Simulation summary

CuZr (Pm-3m), under uniaxial strain of -1% in the [110] direction by PBE+rVV10L → theoretical band gap 0.00 eV
ZrTiO₄ (Cm), under uniaxial strain of -0.8% in the [010] direction by LDA → theoretical band gap 3.18 eV; vs lab value: unstrained ZrTiO4 (alloy, Pbcn): band gap = 3.65 eV (diffuse reflectance at room temperature)
In₂Ga₂AlSb₅ (C222) by PBEsol (remark: doubtful: it relaxed to a cell whose proportions differ from the given one's by over 8%) → theoretical band gap 0.00 eV
MoWSe₄ (P-3m1), under uniaxial strain of +2.4% in the [11-20] direction by PBE+D3(BJ) → theoretical band gap 0.74 eV; vs lab value: Mo0.5W0.5Se2 (monolayer, P63/mmc): optical gap = 1.57 eV (monolayer, 300 K, photoluminescence)
BaSrHfTiO₆ (F-43m) by PBE → theoretical band gap 2.51 eV
InGaAlP₃ (P3m1), under +3% shear between [0001] and [11-20] by GW (G₀W₀@PBE) → theoretical band gap 1.61 eV
Al5P4As (I-4) by GW (G₀W₀@PBE) → theoretical band gap 2.28 eV
FeCl₂ (Fm-3m) by PBEsol (remark: not the ground state) → theoretical band gap 0.00 eV
MgZn₃O₄ (P3m1) by GW (G₀W₀@PBE) → theoretical band gap 2.53 eV; vs lab value: MgZn3O4 (alloy, P63mc): band gap = 3.83 eV (film, optical absorption)
Ta₆O₁₃ (C2/m), (001)-plane biaxial strain: +2.4%, cell clamped out of plane by PBE → theoretical band gap 0.00 eV
BiSbTe3, sheet by HSE06@PBE → theoretical band gap 1.12 eV
MnIrB₂P₂ (P1), at a pressure of 6 GPa by PBEsol → theoretical band gap 0.00 eV
BaSrZrSnO₆ (F-43m), under biaxial strain of +0.8% in the (001) plane by HSE06@PBE → theoretical band gap 6.03 eV
AlGa₃N₄ (Pm) by HSE06@PBE → theoretical band gap 3.49 eV; vs lab value: Al0.25Ga0.75N (alloy): optical gap = 4.2 eV (film, nanostructure, 10 K, approximate absorption edge, waveguide layer in GaN quantum dot heterostructure, photoluminescence excitation)
MoSe₂, nanosheet by HSE06 → theoretical band gap 2.16 eV
Sr₂ZrTiO₆ (P4/mmm) by PBE0 → theoretical band gap 4.57 eV
W₄Se₅Te₃ (Cm), under biaxial strain of -0.8% in the (100) plane by PBEsol → theoretical band gap 0.75 eV
NbSTe (P-6m2), in the unit cell of TiSTe by LDA → theoretical band gap 0.00 eV
FeAs4 (C2/c), +1.5% biaxial strain in the (100) plane by PBE0 (remark: doubtful: the step to a band edge, which was taken from another method's bands, may not hold here) → theoretical band gap 2.30 eV
orthorhombic MgGeN₂ by PBE+D3 → theoretical band gap 2.55 eV; vs lab value: MgGeN2 (Pna21): band gap = 4.28 eV (film, optical transmittance)
GeSi₂ (Cm), under uniaxial strain of -1% in the [100] direction by LDA → theoretical band gap 0.22 eV
PtNiGe₂ (P2₁/c) by r²SCAN → theoretical band gap 0.00 eV
willemite-II Si3N4 (I-43d) by PBE0@PBE → theoretical band gap 6.24 eV; vs lab value: Si3N4 (amorphous): band gap = 4.8 eV (photoelectron spectroscopy)
B1 NaH, under biaxial strain of -1% in the (001) plane by HSE06@PBE → theoretical band gap 4.87 eV
MnBi (P6₃/mmc), at a pressure of 4.5 GPa by LDA → theoretical band gap 0.00 eV; vs lab value: MnBi (low-temperature phase, NiAs type, P63/mmc) at ambient pressure: band gap = 0 eV (metallic, no gap)
Pt (Fm-3m), under biaxial strain of -1% in the (001) plane by WC → theoretical band gap 0.00 eV; vs lab value: unstrained Pt (Fm-3m): band gap = 0 eV (a metal, no gap)
HfZr₃O₈ (P1), under biaxial strain of -1.5% in the (001) plane by HSE06@PBE → theoretical band gap 5.73 eV
HfSi (Cmmm), in the unit cell of TiSi by WC → theoretical band gap 0.00 eV
CuAu-ordered InGaP2 (P-4m2), on the lattice of InAlP2 by PBE+D3 → theoretical band gap 0.79 eV; vs lab value: unstrained InGaP2 (alloy, F-43m): band gap = 1.9 eV (295 K)
MnGeO₃ (R3c), at a pressure of 10 GPa by mBJ (remark: not the ground state) → theoretical band gap 1.99 eV
BiIn₃O₆ (R3), under biaxial strain of +2% in the (11-20) plane by HSE06@PBE → theoretical band gap 2.75 eV
Cu4NF (P-43m) by PBE0 → theoretical band gap 1.86 eV